rhombohedral TiSnPb2O6 (R3m), +2% biaxial strain parallel to (0001) / GW (G₀W₀@PBE) / calculated E_g^dir: 3.539 eV
CsRbNaScF6 (F-43m) / GGA-PBEsol / volume: 16.4 Å³ per atom
rhombohedral SnPbS2 (R-3m) / GGA-PBE / volume: 26.4 Å³ per atom
rock-salt SrSe (Fm-3m), +2.4% uniaxial deformation along [001], cell otherwise fixed / PBE0 / calculated E_g^dir: 4.445 eV; vs measured: unstrained SrSe (NaCl type, Fm-3m): smallest direct gap 4.47 eV (single crystal, 2 K, direct gap at X point)
tetragonal Zn4GeSi3N8 (P-4) / r²SCAN / hole effective mass (harmonic mean over directions): 1.315 mₑ
monoclinic ordered Ga0.75Al0.25N (Cm) / GGA-PBE / calculated E_g^dir: 2.027 eV; vs measured: Ga0.75Al0.25N (alloy, P63mc): band gap 3.95 eV (film, 106 nm, 300 K, spectroscopic ellipsometry)
tetragonal Pt3Fe (P4/mmm) / RPBE / net spin moment: 0.00 μB per atom; vs measured: Fe0.25Pt0.75 (alloy, Fm-3m): saturation moment per atom 0.94 μB (4.2 K, magnetization)
SnHfS2Se2, 2D sheet / r²SCAN (remark: doubtful) / E_vac − E_CBM: 6.21 eV
cubic ordered Si0.875Ge0.125 (P-43m), fixed SnSi7 cell / SevenNet-l3i5 (machine-learned potential) / shear modulus (VRH average): 45.26 GPa / aggregate Young's modulus Y (VRH): 110.3 GPa / second-order elastic constant C11: 115.1 GPa / second-order elastic constant C12: 40.65 GPa / second-order elastic constant C44: 51.57 GPa
orthorhombic NbTa2VC4 (Pmm2), -2.25% uniaxial deformation along [100], cell otherwise fixed / PET-OMAD-S (machine-learned potential) / elastic strain energy: 8.440 meV/atom / tension-positive uniaxial stress: -11.80 GPa
CaMgF4 (Cmmm), +2.4% uniaxial strain along [100] / GGA-PBE / low-frequency dielectric constant: 6.3
ordered InSe0.5S0.5, 2D sheet / PET-MAD-S 1.6 (machine-learned potential) / average two-dimensional elastic modulus E_2D: 53.65 N/m
SiSn (Pmma) / WC (remark: without LO-TO splitting) / maximum zone-center phonon frequency (no LO-TO splitting): 408 cm-1
rhombohedral Al2In3Sc2N7 (R3m), +1% axial strain in the [0001] direction / r²SCAN / lattice constant a: 3.149 Å / lattice constant c: 54.52 Å / density: 6.238 g/cm^3 / average nearest-neighbor distance: 2.201 Å / min. Al–1NN distance: 2.128 Å / longest Al–neighbour distance in the first coordination sphere: 2.143 Å
W3MoSe12 (P4), at 4 GPa / rSCAN / calculated energy band gap: 0.00 eV
VCrCl6, sheet, +1% uniaxial strain in its plane, at right angles to a shortest lattice vector / GGA-PBE (remark: doubtful: the cells may differ in a second way, such as a distortion that only some of them made, so their differences needn't come from the stated change) / calculated energy band gap: 0.16 eV
tetragonal RuSrNO2 (P4/mmm) / PET-OMat-S (machine-learned potential) (remark: without LO-TO splitting) / maximum zone-center phonon frequency (no LO-TO splitting): 568 cm-1
hexagonal ordered Ge0.75Sn0.25 (P-6m2) / GGA-PBE / shear modulus (VRH average): 34.22 GPa / aggregate Young's modulus Y (VRH): 83.78 GPa / second-order elastic constant C11: 98.30 GPa / second-order elastic constant C12: 31.04 GPa / second-order elastic constant C13: 20.36 GPa / second-order elastic constant C33: 115.5 GPa
cubic ordered Ge0.5Si0.5O2 (F-43m) / r²SCAN (remark: doubtful: it includes the strain energy of another functional's geometry) / formation enthalpy: -2.31 eV/atom
L12 GaNi3 / GGA-PBE / Debye temperature from elastic wave velocities: 433.5 K
Sn2OS (P-4m2) / rev-vdW-DF2 / volume: 22.1 Å³ per atom
hexagonal AuC6 (P6/mmm) / GGA-PBEsol / volume: 12.3 Å³ per atom
PbSn (Pm-3m) / GGA-PBE / density: 8.995 g/cm^3 / average nearest-neighbor distance: 3.393 Å / lattice constant a: 3.918 Å / minimum nearest-neighbour distance for Pb: 3.393 Å
HfOs (Pm-3m), +1% biaxial strain in the (111) plane / rev-vdW-DF2 / volume: 17.1 Å³ per atom; vs measured: unstrained HfOs (Pm-3m): volume 16.99 Å³/atom (diffraction)
orthorhombic AlCu2Pt (Cmmm) / SevenNet-l3i5 (machine-learned potential) / volume: 13.6 Å³ per atom
tetragonal Ag2NaSbS4 (I-42m), pressurized to 4 GPa / GGA-PBE / volume: 23.7 Å³ per atom
tetragonal MnBe12 (I4/mmm) / GGA-PBEsol / volume: 8.1 Å³ per atom
B2 PdTi (Pm-3m) / GGA-PBE / volume: 16.0 Å³ per atom; vs measured: volume 16.08 Å³/atom (diffraction)
cubic AlMn3C (Pm-3m), antiferromagnetic order between adjacent (111) planes / GGA-PBE / density of electronic states g(E) within roughly 0.4 eV on either side of the Fermi level: 0.839 states/eV per atom / maximum local spin moment: 1.572 Bohr magnetons / energy referenced to the solution from a ferromagnetic initial guess: 8.59 meV per Mn atom; vs measured: AlMn3C (perovskite type, Pm-3m): ordered moment 1.25 μB (for Mn)
VMoSSeTe2 (P3m1), at 1 GPa / PBE+D3(BJ) / volume: 20.5 Å³ per atom
trigonal MoNbN2 (P3m1) / PET-OMat-S (machine-learned potential) / minimum optical phonon frequency ω_min at the Γ point (imaginary modes negative): 84.96 cm-1
orthorhombic AgSbF2Br2 (Pmn21) / PET-MAD-S 1.6+D3(BJ) (machine-learned potential) (remark: doubtful: it relaxed to a cell whose proportions differ from the given one's by over 8%) / volume: 20.9 Å³ per atom